- orthorhombic ScZr3 [Pmm2]: GGA-PBEsol mean atomic volume 22.6 Å^3/atom
- InPd2Cu [Fm-3m]: GGA-PBEsol mean atomic volume 15.0 Å^3/atom
- rhombohedral In3B4P4As3 [R3m]: r²SCAN mean atomic volume 17.6 Å^3/atom
- orthorhombic CoNiGe2 [Pmc21]: PET-OMat-S (machine-learned potential) mean atomic volume 13.4 Å^3/atom
- tetragonal Zr2MoCu [P4/mmm]: GGA-PBEsol mean atomic volume 17.5 Å^3/atom
- MgHg2Zn3Te6 [P3m1]: HSE mean atomic volume 31.9 Å^3/atom
- hexagonal LaRuP [P63/mmc]: WC mean atomic volume 20.1 Å^3/atom
- GaB2Sb3 [Imm2]: MACE-MPA-0 (machine-learned potential) mean atomic volume 21.5 Å^3/atom
- rhombohedral BaNi3 [R-3m], +1% uniaxial strain along [0001]: PET-OMat-S (machine-learned potential) mean atomic volume 19.8 Å^3/atom
- orthorhombic HfPt [Pmma]: r²SCAN mean atomic volume 18.3 Å^3/atom; vs expt.: HfPt (Pm-3m): volume = 16.85 Å³/atom (diffraction)
- tetragonal Hf2Al [I4/mmm]: GGA-PBEsol mean atomic volume 19.7 Å^3/atom
- orthorhombic ZnHg3Te4 [Amm2]: Stillinger-Weber (force field) mean atomic volume 32.3 Å^3/atom
- trigonal SnSi7 [P3m1], -1.6% uniaxial strain along [1-100]: GGA-PBEsol mean atomic volume 21.4 Å^3/atom
- Fe4ZrSi3 [P4/mmm]: r²SCAN mean atomic volume 11.5 Å^3/atom
- rhombohedral AlB3As4 [R3m], at 4 GPa: GFN1-xTB (tight binding) mean atomic volume 14.6 Å^3/atom
- Hf4Ni4AlGaSb2 [I-4]: HSE mean atomic volume 17.7 Å^3/atom
- trigonal BaSr2ZrAl2O9 [P-3m1], -0.5% biaxial strain in the (0001) plane: HSE mean atomic volume 12.2 Å^3/atom
- half-Heusler YPdSb: r²SCAN mean atomic volume 23.7 Å^3/atom
- trigonal InAlMo2O8 [P-3m1]: BLYP mean atomic volume 18.0 Å^3/atom
- rhombohedral RbCd2BO3Br2 [R32]: r²SCAN mean atomic volume 27.4 Å^3/atom
- tetragonal Cu3AuZn4 [P4/mmm]: r2SCAN+SOC mean atomic volume 13.2 Å^3/atom
- tetragonal Mo4Ru3Al [P4/mmm]: HISS mean atomic volume 14.4 Å^3/atom
- monoclinic NbTa2C3 [C2/m]: r²SCAN mean atomic volume 11.2 Å^3/atom
- TaCr2 [Fd-3m], +0.75% biaxial strain in the (111) plane: GGA-PBEsol mean atomic volume 13.5 Å^3/atom; vs expt.: unstrained TaCr2 (P63/mmc): volume = 14.11 Å³/atom (diffraction)
- triclinic Sn3As2Se3S3 [P1]: PET-OMat-S (machine-learned potential) mean atomic volume 27.5 Å^3/atom
- monoclinic Sr4Au2AsP [P2/m]: HSE mean atomic volume 32.8 Å^3/atom
- triclinic AgAl7 [P-1]: EAM (force field) mean atomic volume 16.7 Å^3/atom
- trigonal GeIn4STe6 [P-3m1]: rVV10 mean atomic volume 30.5 Å^3/atom
- trigonal ScMoSnN [P-3m1]: GGA-PBEsol mean atomic volume 15.5 Å^3/atom
- trigonal TiTaMoRu3 [P3m1]: r2SCAN+SOC mean atomic volume 15.0 Å^3/atom
- tetragonal Ba2InO3Br [P4/nmm]: MACE-MPA-0+D3(BJ) (machine-learned potential) mean atomic volume 20.5 Å^3/atom
- tetragonal ScSb2 [I4/mcm]: MACE-MPA-0 (machine-learned potential) mean atomic volume 25.1 Å^3/atom